First-principles data

Calculations on wurtzite BP (space group P63mc) with HSE06@PBE yield a calculated electronic band gap of 1.67 eV. In the lab, BP (F-43m) shows a band gap of 2.1 eV.
Calculations on ordered Mg1.5Zn1.5WN4 (space group Pm) (biaxially strained by -1.5% in the (001) plane) with HSE06@PBE yield a calculated direct gap Eg,dir of 4.537 eV.
Calculations on ordered Ta0.5Nb0.5N (space group C2/m) (biaxially strained by -3% in the (001) plane) with revPBE yield a near-Fermi-level density of states (DOS, window half-width ≈ 0.2 eV) of 0.174 states/eV per atom.
With PET-OMat-S (machine-learned potential), we obtain for Sr2AgAuP2 (space group P-6m2) a wavenumber of the lowest-lying optical phonon at the Brillouin zone centre (negative if imaginary) of 61.58 cm⁻¹.
Calculations on D022 VNi3 (space group I4/mmm) (+1% uniaxial strain along [001]) with MEAM (force field) yield an atomic volume of 12.1 Å3/atom. Experimentally, unstrained VNi3 (I4/mmm) has a volume of 11.14 Å³/atom (diffraction).
Calculations on chalcopyrite AgGaSe2 (space group I-42d) with DFT (PBEsol) yield a crystallographic density Dx of 5.735 g/cm³, a mean nearest-neighbour distance of 2.469 Å, a cell length a of 5.916 Å, a c lattice constant of 11.10 Å and a ⟨d⟩ from the Se site to its 4 NNs of 2.513 Å. In experiments on AgGaSe2 (I-42d), the density is 5.7 g/cm³ (chalcopyrite, 298 K) and a = 5.985, c = 10.9 Å (chalcopyrite, 298 K).
With MACE-MPA-0 (machine-learned potential), we obtain for Mn2Pt3Ni3 (space group Pmmm) an atomic volume of 13.5 Å3/atom.
With DFT (PBE), we obtain for RuIr (space group P-3m1) a ρ0λ within the basal plane of 5.003 10⁻¹⁶ Ω m² and a ρλ product along [001] of 5.863 10⁻¹⁶ Ω m².
Calculations on Cu2SnBi (space group P-6m2) with MACE-MPA-0 (machine-learned potential) yield an atomic volume of 20.6 Å3/atom.
Calculations on LaMnZn2 (space group P4/mmm) (uniaxial strain ∥ [100]: -2%) with DFT (PBEsol) yield a net magnetization of 0.80 μB/atom.
With SevenNet-l3i5 (machine-learned potential), we obtain for OsRu3B8 (space group Amm2) a wavenumber of the lowest-lying optical phonon at the Brillouin zone centre (negative if imaginary) of 113.7 cm⁻¹.
Calculations on Fe2PtNi (space group Pmmm) with RPBE yield a near-Fermi-level density of states (DOS, window half-width ≈ 0.2 eV) of 0.682 states/eV per atom, an average Fermi velocity of 4.080 10⁵ m/s, a degree of spin polarisation around EF of -54.52 % and a max. atomic spin moment ms of 2.880 Bohr magnetons.